Compound  Symmetry  Method  Remark  Highest Γ-point phonon frequency [1/cm]  observed
LaMnOSe₂  C2/m  r2SCAN meta-GGA  without LO-TO splitting  474  -
2H-gallium antimonide  -  r2SCAN+rVV10  without LO-TO splitting  227  GaSb (zinc blende, F-43m): highest zone-centre phonon = 225.6 cm⁻¹ (Raman scattering)